How well do first-principles methods describe AgRuF7 (P21/c)?

### Volume
| source | value | notes |
|---|---|---|
| experiment | 14.41 Å³/atom | diffraction |
| DFT (r2SCAN) | 14.35 Å³/atom | calculated |
| r2SCAN+rVV10 | 13.57 Å³/atom | calculated |